Calculated properties

PBE predicts that SnSiGe2 [Pmm2, orthorhombic] (at 2 GPa) (remark: without LO-TO splitting) has a highest phonon wavenumber at q = 0 (without LO–TO splitting) of 359 1/cm.
LDA gives tetragonal zirconium oxide sulfide (+2% biaxial strain in the (001) plane) (remark: without LO-TO splitting) a highest phonon wavenumber at q = 0 (without LO–TO splitting) of 553 1/cm.
MACE-MPA-0 (machine-learned potential) gives TiSn2C3 [P3m1, trigonal] (remark: without LO-TO splitting) a highest phonon wavenumber at q = 0 (without LO–TO splitting) of 969 1/cm.
revPBE gives cuprite red copper oxide (remark: without LO-TO splitting) a highest phonon wavenumber at q = 0 (without LO–TO splitting) of 585 1/cm. Experimentally, Cu2O (Pn-3m) has a highest zone-centre phonon of 605 cm⁻¹ (cuprite, single crystal, infrared reflectance with Kramers-Kronig transformation).
MACE-MPA-0 (machine-learned potential) gives Fe3Cu3Sb2 [P-4m2, tetragonal] (remark: without LO-TO splitting) a highest phonon wavenumber at q = 0 (without LO–TO splitting) of 190 1/cm.
LDA gives Zn2PI [P3m1] (remark: without LO-TO splitting) a highest phonon wavenumber at q = 0 (without LO–TO splitting) of 365 1/cm.
revPBE gives α-quartz silicon(IV) oxide (-3% biaxial strain in the (0001) plane, other dimensions held) (remark: without LO-TO splitting) a highest phonon wavenumber at q = 0 (without LO–TO splitting) of 1094 1/cm. As measured, unstrained SiO2 (P3221) has a highest zone-centre phonon of 1157 cm⁻¹ (1.5 K, infrared reflectivity fit).
r²SCAN+rVV10 gives 3R-molybdenum(IV) selenide (+1.5% biaxial strain in the (0001) plane) (remark: without LO-TO splitting) a highest phonon wavenumber at q = 0 (without LO–TO splitting) of 347 1/cm. When MoSe2 (bilayer, P63/mmc) is measured, the highest zone-centre phonon is 354 cm⁻¹ (few layers, 2 layers, 4 K, near-resonant Raman).
PET-OMAD-S (machine-learned potential) gives In2GaP3 [Imm2, orthorhombic] (-0.8% uniaxial strain along [010]) (remark: without LO-TO splitting) a highest phonon wavenumber at q = 0 (without LO–TO splitting) of 358 1/cm.
bond-order (force field) predicts that Cd2ZnTe3 [I-4m2, tetragonal] (-2% uniaxial strain along [001]) (remark: without LO-TO splitting) has a highest phonon wavenumber at q = 0 (without LO–TO splitting) of 236 1/cm.
PW91 gives CdHgTe2 [P-4m2] (remark: without LO-TO splitting) a highest phonon wavenumber at q = 0 (without LO–TO splitting) of 135 1/cm.
PBE gives KMgSb [P4/nmm, tetragonal] (-1% biaxial strain in the (001) plane) (remark: without LO-TO splitting) a highest phonon wavenumber at q = 0 (without LO–TO splitting) of 264 1/cm.
EAM (force field) gives Ni3Ag [Cmmm, orthorhombic] (remark: without LO-TO splitting) a highest phonon wavenumber at q = 0 (without LO–TO splitting) of 276 1/cm.
PBEsol gives scheelite-type thorium orthogermanate (-1.5% biaxial strain in the (001) plane) (remark: without LO-TO splitting) a highest phonon wavenumber at q = 0 (without LO–TO splitting) of 763 1/cm.
PET-OMAD-S (machine-learned potential) predicts that RbLaAsCl [R3m, rhombohedral] (remark: without LO-TO splitting) has a highest phonon wavenumber at q = 0 (without LO–TO splitting) of 174 1/cm.
PBEsol predicts that AgAlSSe [R3m, rhombohedral] (remark: without LO-TO splitting) has a highest phonon wavenumber at q = 0 (without LO–TO splitting) of 513 1/cm.
MACE-MPA-0 (machine-learned potential) gives Ru4CuAl5 [P-6m2, hexagonal] (remark: without LO-TO splitting) a highest phonon wavenumber at q = 0 (without LO–TO splitting) of 299 1/cm.
LDA gives B2 YZn [Pm-3m, cubic] (+1% biaxial strain in the (111) plane) (remark: without LO-TO splitting) a highest phonon wavenumber at q = 0 (without LO–TO splitting) of 155 1/cm.
PET-MAD-S 1.6 (machine-learned potential) gives In3Te4 [Fd-3m, cubic] (remark: without LO-TO splitting) a highest phonon wavenumber at q = 0 (without LO–TO splitting) of 149 1/cm.
PBEsol gives Li2MgPb [Fm-3m, cubic] (remark: without LO-TO splitting) a highest phonon wavenumber at q = 0 (without LO–TO splitting) of 336 1/cm.
Tersoff (force field) gives SiGe [P21/m] (+1% biaxial strain in the (001) plane) (remark: without LO-TO splitting) a highest phonon wavenumber at q = 0 (without LO–TO splitting) of 508 1/cm. Measurements on Si0.5Ge0.5 (diamond-type random alloy, Fd-3m) find a highest zone-centre phonon of 490 cm⁻¹ (film, 300 K, Raman scattering).
PET-MAD-S 1.6 (machine-learned potential) gives NbZrC2 [P4/mmm, tetragonal] (on the lattice of HfZrC2) (remark: without LO-TO splitting) a highest phonon wavenumber at q = 0 (without LO–TO splitting) of 552 1/cm.
Stillinger-Weber (force field) gives Cd2Zn6S7Se [Cm, monoclinic] (remark: without LO-TO splitting) a highest phonon wavenumber at q = 0 (without LO–TO splitting) of 455 1/cm.
PBEsol gives RbLaS2 [R-3m, rhombohedral] (+2.4% biaxial strain in the (10-10) plane, other dimensions held) (remark: without LO-TO splitting) a highest phonon wavenumber at q = 0 (without LO–TO splitting) of 229 1/cm.